Benchmark for β-ThCl4

Volume: calculated: r2SCAN+rVV10 27.02 Å³/atom; DFT-r2SCAN 27.72 Å³/atom; DFT-PBEsol 26.75 Å³/atom; CHGNet 0.3.0 (machine-learned potential) 29.56 Å³/atom; DFT-PBE 28.46 Å³/atom; PET-OMat-S (machine-learned potential) 28.48 Å³/atom; MACE-MPA-0 (machine-learned potential) 28.22 Å³/atom; r2SCAN+D3(BJ)-ATM 27.24 Å³/atom; r2SCAN+SOC 27.72 Å³/atom | measured: 26.98 Å³/atom (diffraction); 26.88 Å³/atom (diffraction)
Formation energy: calculated: DFT-PBEsol -2.244 eV/atom; PET-OMat-S (machine-learned potential) -2.384 eV/atom; r2SCAN+SOC -2.512 eV/atom; DFT-r2SCAN -2.51 eV/atom; r2SCAN+rVV10 -2.575 eV/atom; DFT-PBE -2.215 eV/atom | measured: -1187.1 kJ/mol, or -2.4607 eV/atom (formation enthalpy, 298 K)
Lattice constant a: calculated: DFT-r2SCAN 8.54 Å | measured: 8.486 Å (diffraction); 8.49 Å (tetragonal); 8.473 Å (tetragonal)